Simulation summary

| formula | symmetry | measured | functional | volume [Å³/atom] |
|---|---|---|---|---|
| Ca4O9Ta2 | #165 | - | r²SCAN | 13.4 |
| TlBe2F5 | P4132 | TlBe2F5 (P2/c): volume = 14.79 Å³/atom (diffraction) | r²SCAN | 14.3 |
| KAl(CO3)(OH)2 | #63 | - | HSE06 | 10.8 |
| NbSe2Tl | #187 | - | r2SCAN+rVV10 | 22.6 |
| ZrVP | Pnma | volume = 15.39 Å³/atom (diffraction) | PBEsol | 14.9 |
| Hf2NiPt | #51 | - | r²SCAN | 17.4 |
| Al2Mn3 | #213 | - | r²SCAN | 14.6 |
| CuNaNb2S4 | #160 | - | r²SCAN | 17.2 |
| ordered Ni2Al2Sn0.5Si0.5 | #156 | - | PBE | 14.3 |
| Rb2AgSbCl6 | Fm-3m | - | r²SCAN | 30.0 |
| Cl7GaRu | #2 | - | r2SCAN+rVV10 | 24.1 |
| Cr2Ge2La | #139 | - | PBE | 19.2 |
| IrNb3S6 | #182 | - | r²SCAN | 17.3 |
| AgPSr | #194 | volume = 23.09 Å³/atom (diffraction) | r²SCAN | 23.3 |
| Cu3Zn2In3S8 | P-4 | - | r²SCAN | 20.8 |
| CrS | #87 | CrS (P63/mmc): volume = 14.81 Å³/atom (diffraction) | HSE06+D3 | 18.4 |
| Li7Mn4N8 | #156 | - | r²SCAN | 8.4 |
| Al2Cu9Li5Si4 | #156 | - | r²SCAN | 12.7 |
| Ba2O5Tl2 | #46 | Ba2O5Tl2 (Pnma): volume = 18.17 Å³/atom (diffraction) | r²SCAN | 18.2 |
| BiSe3Y | #11 | - | r2SCAN+rVV10 | 29.0 |
| NaNiO2 | #9 | NaNiO2 (C2/m): volume = 9.98 Å³/atom (diffraction) | r2SCAN+U | 9.8 |
| BiMgRh | #62 | - | r²SCAN | 19.8 |
| ordered Hf0.5Zr0.5B4 | #38 | - | r²SCAN | 8.8 |
| NbRh2Zn | #225 | - | r²SCAN | 14.7 |
| Br2OSe | #2 | - | r2SCAN+D4 | 29.1 |
| LaSbTe | #62 | - | r2SCAN+rVV10 | 31.4 |
| La5Au6In7 | Amm2 | - | r²SCAN | 24.9 |
| AlCaO4Sm | #107 | - | r²SCAN | 11.5 |
| Al2CrGaO6 | #146 | - | r2SCAN+U | 9.1 |
| LiGaSi2O6 | C2/c | volume = 10.13 Å³/atom (343 K, diffraction) | r²SCAN | 10.2 |
| SrSi2O2N2 | Cmc21 | - | PBE | 12.7 |
| Co2MnNPd | #131 | - | r²SCAN | 11.4 |